Calculated properties

At the EAM (force field) level, Co₂AgAl (Fmmm, no. 69) shows a mean atomic volume of 14.2 Å^3/atom.
At the DFT-HSE06 level, Hf₃ZrSn₂ (P4̄m2, no. 115) shows a mean atomic volume of 22.5 Å^3/atom.
According to r2SCAN+D4, Ag2CS3 (P21/m) has a mean atomic volume of 20.2 Å^3/atom.
According to DFT-HSE06, LuCuCd (P6₃/mmc, no. 194) has a mean atomic volume of 20.6 Å^3/atom.
At the DFT-HSE06 level, LaNi₂Ga (R3̄m, no. 166) shows a mean atomic volume of 18.1 Å^3/atom.
At the vdW-DF-cx level, InSiTe₃ (P3̄1m, no. 162) shows a mean atomic volume of 30.7 Å^3/atom.
According to optPBE-vdW, Ba₂N (P4/nmm, no. 129) has a mean atomic volume of 44.4 Å^3/atom. Experiment gives Ba2N (R-3m) a volume of 35.03 Å³/atom (293 K, diffraction).
According to DFT-PBEsol, Sr₃Ti₂ZrO₉ (P3̄m1, no. 164) has a mean atomic volume of 12.5 Å^3/atom.
At the rev-vdW-DF2 level, WSSe (P3̄m1, no. 164) (-0.8% isotropic strain within the (0001) plane) shows a mean atomic volume of 19.0 Å^3/atom.
According to r2SCAN+rVV10, ZrCo2P2 (P-3m1) has a mean atomic volume of 13.8 Å^3/atom.
At the SOGGA11 level, TiAg₅ (P6̄2m, no. 189) shows a mean atomic volume of 18.0 Å^3/atom.
At the vdW-DF3-opt1 level, SrTiO3 (R-3c) shows a mean atomic volume of 11.8 Å^3/atom. Experiment gives SrTiO3 (Pm-3m) a volume of 11.91 Å³/atom (diffraction).
At the SevenNet-l3i5 (machine-learned potential) level, LaPdCuZn (R3m) shows a mean atomic volume of 20.0 Å^3/atom.
At the DFT-PBEsol level, Ba₂CuO₂Br (R3̄m, no. 166) shows a mean atomic volume of 25.3 Å^3/atom. Measurements on it find a volume of 25.94 Å³/atom (diffraction).
According to DFT-PBEsol, Al₂Se₃ (R3̄, no. 148) has a mean atomic volume of 20.7 Å^3/atom. Measurements on Al2Se3 (Cc) find a volume of 24.63 Å³/atom (diffraction).
According to PET-OMAD-S (machine-learned potential), Ge3Si5 (R3m) (+1.6% uniaxial strain along [0001]) has a mean atomic volume of 21.1 Å^3/atom.